Simulation summary

1. GaBN2 (space group P-4m2, tetragonal): AM05 bulk modulus K 261 GPa
2. ZnSn3O4 (space group P4mm): rVV10 (remark: without LO-TO splitting) maximum zone-center phonon frequency (no LO-TO splitting) 516 1/cm
3. Zr3Si5C8 (space group P3m1, trigonal), uniaxial strain ∥ [0001]: -1%: HSE06 hybrid DFT theoretical smallest valence-to-conduction band gap at the same k-point 1.573 eV
4. Pb7S6Se (space group C2/m, monoclinic), +2% strain along [001], no Poisson relaxation: mBJ theoretical band gap E_g 1.10 eV
5. WMoS2Se2 (space group P3m1, trigonal), under an applied pressure of 1.5 GPa: PBE+D3(BJ) hole effective mass m_h* harmonically averaged over directions 0.739 m_0
6. Sr3P4 (space group Fdd2): r2SCAN meta-GGA unit cell dimension a 14.33 Å, unit cell dimension b 17.43 Å, lattice constant c 5.861 Å, D_calc 3.509 g/cm3, average nearest-neighbour interatomic distance 2.583 Å [measured: a = 14.3, b = 17.372, c = 5.839 Å (diffraction, on the paper's own axes)]
7. ErSmTi2Fe22 (space group Cm): DFT (PBE) unit cell dimension a 11.99 Å, unit cell dimension b 4.708 Å, lattice constant c 11.99 Å, lattice parameter β (conventional cell) 90.40 degrees
8. Zr3PtS8 (space group R-3m, rhombohedral), (11-20) plane strained biaxially by -1%: r2SCAN meta-GGA (remark: doubtful) m_e* 0.44 m_0
9. CuSn (space group Pm-3m): AM05 volume 18.1 Å3/atom [measured: CuSn (P63/mmc): volume = 19.33 Å³/atom (diffraction)]
10. Pd3Sn (space group P-6m2, hexagonal), (0001) plane strained biaxially by -1.2%: DFT-LDA average DOS within approximately ±0.2 eV of the Fermi level 0.718 states/eV per atom, Fermi velocity averaged over the Fermi surface 3.841 10⁵ m/s, strain-induced change in total energy 2.175 meV per atom, average in-plane normal stress (+ tensile, − compressive) -1.751 GPa
11. Y2ScInN4 (space group R3m, rhombohedral), -4.5% equibiaxial strain in (0001), other strain components zero: DFT (PBE) theoretical band gap E_g 0.54 eV
12. SnSiO4 (space group Cmmm, orthorhombic): PET-OMAD-S (machine-learned potential) lowest optical-branch frequency at the BZ center (negative for an imaginary mode) 136.3 1/cm
13. RhCuAl2 (space group P4mm): r2SCAN meta-GGA theoretical band gap E_g 0.00 eV
14. HfNbSiGe (space group Pmm2, orthorhombic): PET-OMAD-S (machine-learned potential) lowest optical-branch frequency at the BZ center (negative for an imaginary mode) 39.20 1/cm
15. In3GaP4 (space group R3m, rhombohedral), uniaxial strain ∥ [0001]: +1%: GFN1-xTB (tight binding) strain-induced change in total energy 0.814 meV per atom, uniaxial tensile stress (negative in compression) 1.019 GPa
16. ScLuTa2O8 (space group P2, monoclinic): DFT (PBE) unit cell dimension a 4.937 Å, unit cell dimension b 5.791 Å, lattice constant c 5.216 Å, D_calc 7.910 g/cm3, average nearest-neighbour interatomic distance 1.978 Å, lattice parameter β (conventional cell) 92.23 degrees
17. FeCoSi (space group P-3m1, trigonal): DFT (PBE) magnetization M 0.96 μB/atom
18. Ga2AlBN4 (space group P3m1, trigonal): MACE-MPA-0 (machine-learned potential) C11 234.2 GPa, C12 237.5 GPa, C13 91.57 GPa, C33 457.5 GPa, C44 77.65 GPa
19. TiWO5 (space group Amm2, orthorhombic), (010) plane strained biaxially by +1.5%: DFT-LDA volume 13.0 Å3/atom
20. YAg3 (space group Fm-3m), on the lattice of YCd3: DFT (PBEsol) average DOS within approximately ±0.2 eV of the Fermi level 0.602 states/eV per atom, Fermi velocity averaged over the Fermi surface 6.147 10⁵ m/s
21. A15 Ti3Au, (001) plane strained biaxially by -0.8%: r2SCAN meta-GGA lowest optical-branch frequency at the BZ center (negative for an imaginary mode) 105.8 1/cm
22. WO3 (space group Pm-3m, cubic): DFT (PBE) (remark: doubtful) hole effective mass m_h* harmonically averaged over directions 1.721 m_0
23. WMoS2Te2, freestanding sheet, under an in-plane biaxial strain of +4%: MS2 (remark: doubtful) conduction band minimum below the vacuum level 5.20 eV
24. BaPdNiAs2 (space group I-4m2, tetragonal): DFT (PBEsol) volume 20.5 Å3/atom
25. TiSi3C4 (space group Cm, monoclinic): PET-OMAD-S (machine-learned potential) volume 10.1 Å3/atom
26. Pb3WS6 (space group Fm-3m, cubic): DFT (PBEsol) ΔH_f -0.07 eV atom⁻¹
27. TlAg2I3 (space group Cmcm, orthorhombic): PBE+rVV10L theoretical band gap E_g 2.09 eV
28. Pt2AuAg (space group P2/m, monoclinic), (001) plane strained biaxially by +1.5%: PET-OMat-S (machine-learned potential) volume 16.8 Å3/atom
29. Al5P2As3 (space group R3m, rhombohedral), (0001) plane strained biaxially by +0.5%: PBE+D3(BJ) m_e* 0.35 m_0
30. trigonal Te, (0001) plane strained biaxially by +1.6%: PBE+D3(BJ) lowest optical-branch frequency at the BZ center (negative for an imaginary mode) 82.40 1/cm
31. Cu2CoSnS4 (space group Fmm2, orthorhombic), uniaxial strain ∥ [010]: +3%: r2SCAN meta-GGA theoretical band gap E_g 0.35 eV
32. Nb4VC5 (space group R-3m, rhombohedral), (11-20) plane strained biaxially by -1%: DFT (PBEsol) average DOS within approximately ±0.2 eV of the Fermi level 0.414 states/eV per atom, strain-induced change in total energy 4.327 meV per atom, average in-plane normal stress (+ tensile, − compressive) -6.632 GPa